[r2SCAN meta-GGA] B1 hafnium mononitride: ρ = 13.82 g/cm3, E_coh = 7.52 eV per atom, total density of states (TDOS) at EF = 0.297 per eV per atom; vs measured: density = 13.6 g/cm³ (NaCl type), cohesive energy = 7.99 eV per atom (NaCl type)
[r2SCAN meta-GGA] NaScSi₂O₆ pyroxene, (110)-oriented surface: VBM depth below vacuum = 7.21 eV
[r2SCAN+rVV10] Zr₉Co₇In₁₄ (space group Fm3̄m): E_surf for the lowest-energy termination of the most easily formed face = 0.99 J m⁻²
[r2SCAN meta-GGA] Ta₂₄NbW₇ (space group Fmmm), dilute Nb solute (remark: with the Nb on Ta): impurity solution enthalpy = 0.01 eV, enthalpy of solution of the dopant at saturation = 0.01 eV, ΔV per solute atom = -0.2 Å³, binding energy of the impurity-vacancy pair = 0.03 eV
[r2SCAN+rVV10] double perovskite strontium aluminum niobate: B0 = 189 GPa
[HSE06 hybrid DFT] Mg₃NF₃ (space group Pmmm): V/N = 11.0 Å^3/atom; vs measured: Mg3NF3 (Pm-3m): volume = 10.71 Å³/atom (diffraction)
[HSE06+D3] Cu₂ZnSiTeSe₃ (space group P1): magnetic moment = 0.00 Bohr magnetons per atom
[r2SCAN meta-GGA] Mn₂Pd₃Sn (space group C2/m), (010)-oriented surface: vacuum work function = 4.42 eV
[r2SCAN+rVV10] zinc-blende BP (space group F-43m): elastic shear modulus = 174 GPa, Young's modulus E = 390 GPa; vs measured: shear modulus = 136 GPa, Young's modulus = 324 GPa
[r2SCAN+rVV10] Sb₃TeSe₆ (space group P2₁/m), (102̄)-oriented surface: surface energy per unit area = 0.20 J m⁻²
[DD-r2SCANH with spin-orbit coupling] La₂MoO₅ (space group P4/m): computed VBM–CBM gap = 1.97 eV
[r2SCAN meta-GGA] Ni₂Pt₃ (space group Cmmm): ΔHf = -0.10 eV per atom
[HSE06 hybrid DFT] Hg₂CdTe₂Se (space group Cmc2₁): computed direct band gap = 0.48 eV, computed band gap with SOC = 0.24 eV
[HSE06+D3] BaCu₂SnSe₄ (BCTSe) (space group Ama2): magnetic moment = 0.00 Bohr magnetons per atom
[r2SCAN meta-GGA] Ti₅Al₂C₃ MAX phase, dilute Ir solute: dilute heat of solution of Ir = -0.50 eV, solution energy of Ir referenced to its chemical potential at saturation = 1.68 eV, Ir solute misfit volume ΔV = -4.0 Å³
[r2SCAN meta-GGA] ScAsO₃ (space group Pnma): elastic shear modulus = 72 GPa, Young's modulus E = 183 GPa
[r2SCAN meta-GGA] Pr₃Th₅As₈ (space group R3̄m): elastic shear modulus = 53 GPa, Young's modulus E = 133 GPa
[the study of a molecule's splitting in DFT (r2SCAN, on a path from the gas that only a learned potential relaxed)] YIr3 (space group R-3m), (0001) surface (remark: on (0001)): ΔE‡_diss from H₂(g) (r²SCAN) = 0 eV
[r2SCAN meta-GGA] Ca5Al5Bi (space group P-6m2): ρ = 3.21 g/cm3, formation energy with respect to competing phases = 29 meV atom⁻¹, E_coh = 3.27 eV per atom, total density of states (TDOS) at EF = 0.13 per eV per atom
[HSE06 hybrid DFT] Ba2SrWO6 (space group C2/m): computed direct band gap = 4.50 eV, ρ = 6.76 g/cm3, formation energy with respect to competing phases = -37 meV atom⁻¹
[HSE06 with spin-orbit coupling where it matters, at 300 K] CdBe₂Se₃ (space group Cmc2₁), carriers: holes: hole density-of-states effective mass (HSE06) = 0.63 mₑ
[r2SCAN meta-GGA] Nb3Ir5 (space group Cmmm): B0 = 291 GPa
[r2SCAN meta-GGA] Ba₂₄Zr₅MoO₃₆ (space group P3̄) (remark: the magnetic order is undecided): magnetic moment = 0.03 Bohr magnetons per atom
[r2SCAN meta-GGA] Ba₃Pt₄Bi₄ (space group C2/m): ΔHf = -0.77 eV per atom
[G₀W₀@r2SCAN (with r2SCAN's spin-orbit coupling added)] PtGeS (space group Pca2₁): computed spin-orbit-corrected G0W0 minimum direct gap = 1.99 eV, computed difference between the direct and fundamental band gaps (G0W0+SOC) = 0.56 eV
[r2SCAN meta-GGA] Hf2ZrAlN (space group Cmcm), (130) surface: r2SCAN E_ads(H₂O, molecular) = -1.00 eV
[the study of doping limits (r2SCAN+rVV10, against HSE06's band edges)] In₂SnTe (space group I4̄2d): p-type pinning level E_pin − E_VBM = 0.08 eV, upper limit of the Fermi level under n-type doping, measured down from the CBM = -0.421 eV
[r2SCAN meta-GGA] IrP₃O₉ (space group P1̄), (011)-oriented surface: surface energy per unit area = 1.05 J m⁻²
[r2SCAN meta-GGA] ferroelectric orthorhombic zirconium oxide, K interstitial (remark: for that concentration alone, with the framework broken): E_bind (single K interstitial) = -4.32 eV
[r2SCAN+U] La3TmCu28O48 (space group Fm-3): elastic shear modulus = 97 GPa, Young's modulus E = 251 GPa
[r2SCAN meta-GGA] Ag2CuSbS4 (space group I-42m): V/N = 22.4 Å^3/atom
[r2SCAN+rVV10] Sc₂SnO (space group P6₃/mmc): magnetic moment = 0.00 Bohr magnetons per atom